tetragonal FLiOV [P4/mmm, no. 123], transition: Néel / PBE+U linear response / Curie-Weiss temperature from linear response: -690 K / energy width of the spin-wave dispersion from a linear-response (LR) calculation: 74 meV / magnon velocity from linear response: 22.3 km/s
trigonal AtCuMnSe [P3m1, no. 156] / DFT-HSE06 / theoretical energy band gap: 2.42 eV
tetragonal BaHg2Sn2 [I4/mmm, no. 139] / DFT-r2SCAN / density: 8.72 g cm⁻³ / atomization energy per atom: 2.33 eV per atom / electronic density of states at the Fermi level N(EF): 0.30 per eV per atom
tetragonal AlCrF6Na [P4_2nm, no. 102] / r2SCAN+U / density: 3.40 g cm⁻³
tetragonal Br6TeTl2 [I4/m, no. 87] / DFT-r2SCAN / net magnetization: 0.00 μB/atom
trigonal ClRhTe [P-3m1, no. 164] / DFT-HSE06 / theoretical smallest direct gap: 2.17 eV; vs experimental value: ClRhTe (Cm): band gap 0.7 eV (295 K, transmission EELS onset)
cubic CrTe2 [Pa-3, no. 205] / DFT-r2SCAN (remark: the magnetic order is undecided) / largest atom-resolved magnetic moment: 3.23 μ_B / μ_0M_s: 0.00 T / absolute spin polarisation at the Fermi level: 0.0 % / energy advantage of parallel spin alignment over the best alternative arrangement: -1 meV per magnetic atom; vs experimental value: CrTe2 (P-3m1): saturation moment per atom 0.5667 μB
monoclinic CuMnO5V [C2/c, no. 15] / r2SCAN+U / net magnetization: 0.00 μB/atom
trigonal IMnO6Tl [P312, no. 149] / DFT-r2SCAN / density: 5.78 g cm⁻³ / decomposition energy (negative if stable): 24 meV/atom / atomization energy per atom: 3.60 eV per atom
Zr2CdZn [Fm-3m] / DFT-r2SCAN / atomic volume: 20.0 Å^3/atom
orthorhombic CsPbSb [Imm2, no. 44] / DFT-r2SCAN / atomic volume: 43.3 Å^3/atom
cubic MnO6PoSr2 [Fm-3m, no. 225] / r2SCAN+U / density: 6.61 g cm⁻³ / decomposition energy (negative if stable): 58 meV/atom
NaScSe2 [R-3m] / r2SCAN+rVV10 / bulk elastic modulus: 50 GPa
monoclinic Ge2LiMnO6 [C2/c, no. 15] / r2SCAN+U / theoretical energy band gap: 1.53 eV
orthorhombic F8PdW [Cmcm, no. 63] / r2SCAN+U+rVV10 / net magnetization: 0.00 μB/atom
hexagonal Al3C4YZr [P6_3mc, no. 186] / DFT-r2SCAN / atomic volume: 12.7 Å^3/atom